First-principles data

ZrBr2, two-dimensional structure / DFT-r2SCAN / ionisation energy: 4.55 eV
WGeSi in #107, +2.25% biaxial strain in the (100) plane / DFT-PBEsol / volume: 14.6 A^3/atom
wurtzite InAs / LDA (VWN) (remark: doubtful: it includes the strain energy of another functional's geometry) / relative energy vs. the sphalerite-type polymorph: 9.54 meV/atom
HfRu2IrO8 in #12, +2.4% uniaxial strain along [100], other dimensions held / MACE-MPA-0 (machine-learned potential) / strain-induced change in total energy: 5.363 meV/atom / uniaxial normal stress (compression negative): 6.290 GPa
Al2PSb in #160 / WC / calculated lowest direct bandgap: 0.308 eV
purple plague (AuAl2) in Fm-3m, -1.5% uniaxial strain along [001] / DFT-PBE / density of states within about 0.2 eV of the Fermi energy: 0.306 states/eV per atom / average Fermi velocity: 10.80 10⁵ m/s / strain-induced change in total energy: 0.959 meV/atom / uniaxial normal stress (compression negative): -1.083 GPa
HfTi2GeO8 in #25 / DFT-PBEsol / calculated lowest direct bandgap: 2.205 eV
BaSrHf2O6 in #123, -3% biaxial strain in the (001) plane / PET-MAD-S 1.6+D3(BJ) (machine-learned potential) / volume: 13.5 A^3/atom
orthorhombic BaCl2, +0.75% biaxial strain in the (100) plane / HSE06@PBE / calculated lowest direct bandgap: 6.372 eV
rutile-type SiO2 / DFT-PBE / volume: 8.0 A^3/atom; vs experiment: volume = 7.75 Å³/atom (diffraction)
BiSbTe3 in #10 / PBE+D3(BJ) / volume: 32.6 A^3/atom
InAlPSb in #25, -3% uniaxial strain along [001], other dimensions held / HSE06@PBE / calculated band gap E_g: 0.99 eV
Bi3Se4 in R-3m, +1.6% uniaxial strain along [1-100] / r2SCAN+rVV10 (remark: doubtful) / strain-induced change in total energy: 0.020 meV/atom
MnP-type NiSi in Pnma, +1% biaxial strain in the (001) plane / GFN1-xTB (tight binding) (remark: doubtful: it relaxed to a cell whose proportions differ from the given one's by over 8%) / volume: 14.0 A^3/atom; vs experiment: unstrained NiSi (Pnma): volume = 12.09 Å³/atom (diffraction)
CoFe3B4 in Pm / WC / density of states within about 0.2 eV of the Fermi energy: 0.684 states/eV per atom / spin polarization around the Fermi energy: -70.06 % / highest spin moment of any atom: 1.288 μ_B
Sc2AlN3 in #139 / WC / volume: 10.4 A^3/atom